{"formula": "ZrW2TiSi4", "sg": "Pm", "case": "(001) plane strained biaxially by +0.75%", "xc": "DFT-r2SCAN", "density of states within about 0.2 eV of the Fermi level [states/eV per atom]": 0.608}
{"formula": "TiZrO4", "sg": "Cmmm", "case": "at 5 GPa", "xc": "MACE-MPA-0 (machine-learned potential)", "volume [Å³ per atom]": 11.7}
{"formula": "Ga4AlAs5", "sg": "I-4", "case": "(001) plane strained biaxially by -0.8%", "xc": "DFT-PBEsol", "mean electron mass [electron masses]": 0.05}
{"formula": "Re2Cr", "sg": "P-3m1", "xc": "MACE-MPA-0 (machine-learned potential)", "energy of formation [eV per atom]": 0.21}
{"formula": "W2Ta2Se7Te", "sg": "P3m1", "xc": "DFT (LDA)", "density of states within about 0.4 eV of the Fermi level [states/eV per atom]": 0.393}
{"formula": "Sn2GeSiO8", "sg": "I-4", "xc": "MACE-MPA-0 (machine-learned potential)", "energy of formation [eV per atom]": -1.94}
{"formula": "SiO2", "sg": "P6_222", "xc": "PET-MAD-S 1.6 (machine-learned potential)", "volume [Å³ per atom]": 13.7, "observed": "volume = 13.23 Å³/atom (diffraction)"}
{"formula": "GaAlO3", "sg": "R3c", "case": "+1.6% (0001) biaxial strain, out-of-plane dimension fixed", "xc": "GLLB-SC", "computed band gap [eV]": 5.65, "observed": "GaAlO3 (alloy, R-3c): band gap = 6.45 eV (film, XPS energy-loss onset)"}
{"formula": "Pb2ZrGeO6", "sg": "Amm2", "case": "(100) plane strained biaxially by -2.4%", "xc": "PET-MAD-S 1.6 (machine-learned potential)", "volume [Å³ per atom]": 13.3}
{"formula": "InGaN2", "sg": "P-4m2", "case": "-0.5% biaxial strain in the (001) plane", "xc": "PBE+D4", "remark": "without LO-TO splitting", "top optical phonon [cm⁻¹]": 617}
{"formula": "SiGe", "sg": "R3m", "xc": "AM05", "computed band gap [eV]": 0.53, "observed": "Si0.5Ge0.5 (alloy, amorphous): optical gap = 1.43 eV (film, hydrogenated a-Si,Ge:H, about 50 at.% Ge, magnetron sputtered, Tauc plot)"}
{"formula": "Co2Ag2Cd9", "sg": "Fmm2", "xc": "DFT-PBE", "lattice constant a [Å]": 14.01, "lattice constant b [Å]": 14.17, "lattice constant c [Å]": 10.21}